## CuBS2 (space group P-4m2)
r2SCAN+rVV10 results
magnetic moment: 0.00 μB/atom

## Li4NF (space group #125)
r2SCAN results
electronic dielectric permittivity εel (r2SCAN meta-GGA): 3.54

## CsCuHgS2 (space group #119)
r2SCAN results
volume: 25.0 Å^3/atom

## scheelite LiYF4
PBE0 results
volume: 12.0 Å^3/atom
experiment: volume = 11.93 Å³/atom (diffraction)

## LaRh2Sn2 (space group #129)
r2SCAN results
density: 8.86 g cm⁻³
formation energy ΔEcp relative to the most competing phases: -19 meV atom⁻¹
crystal binding energy relative to isolated atoms: 5.08 eV per atom
Fermi-level density of states: 0.63 per eV per atom

## alpha-GaGeTe
HSE06 results
theoretical minimum direct energy gap: 0.90 eV

## TlNbCl6 (space group #15)
PBE results
density: 3.17 g cm⁻³
formation energy ΔEcp relative to the most competing phases: -33 meV atom⁻¹
crystal binding energy relative to isolated atoms: 3.49 eV per atom

## AgIn2S3I (space group #8)
r2SCAN results
magnetic moment: 0.00 μB/atom

## Ba4Mo3O13 (space group #217)
PBE results
E_form: -2.51 eV per atom

## Fe3AlO6 (space group #46)
r2SCAN results
E_form: -2.02 eV per atom

## CoCrO2(OH)2 (space group Fdd2)
r2SCAN+U results
volume: 7.4 Å^3/atom

## KCoO2 (space group #122)
r2SCAN+U results
maximum altermagnetic spin splitting: 0.14 eV
E(lowest non-altermagnetic order) − E(lowest altermagnetic order): 62.0 meV per magnetic atom

## Mg3PN (space group Imma)
r2SCAN+rVV10 results
E_form: -0.93 eV per atom

## calcite-type TiBO3
PBE results
bulk elastic modulus: 177 GPa

## Hf3GeO8 (space group #215)
HSE06 results
E_form: -3.15 eV per atom

## Li2GeTeO6 (space group #146)
r2SCAN+rVV10 results
theoretical electronic band gap: 2.77 eV
experiment: band gap = 4.65 eV (powder, diffuse reflectance)

## Lu2YFe3Al3 (space group #166)
PBEsol results
remark: the magnetic order is undecided
magnetic moment: 0.00 μB/atom

## Ba3Ga2Sn2 (space group #71)
r2SCAN results
volume: 35.1 Å^3/atom

## GdNiGa4 (space group Cmcm)
r2SCAN+rVV10 results
bulk elastic modulus: 100 GPa

## Li14Sr2Ga3 (space group R32)
PBEsol results
density: 2.05 g cm⁻³
Fermi-level density of states: 0.48 per eV per atom

## Mn2RhGeO6 (space group #146)
r2SCAN+U results
Fermi-level density of states: 0.278 per eV per atom

## RbLiF2 (space group I-42d)
r2SCAN+rVV10 results
density: 3.65 g cm⁻³
formation energy ΔEcp relative to the most competing phases: 44 meV atom⁻¹
crystal binding energy relative to isolated atoms: 4.07 eV per atom

## Li3Tl2 (space group #166)
r2SCAN results
magnetic moment: 0.00 μB/atom

## K2PbBi3 (space group #166)
r2SCAN results
density: 7.01 g cm⁻³
formation energy ΔEcp relative to the most competing phases: -9 meV atom⁻¹
crystal binding energy relative to isolated atoms: 2.26 eV per atom
Fermi-level density of states: 0.25 per eV per atom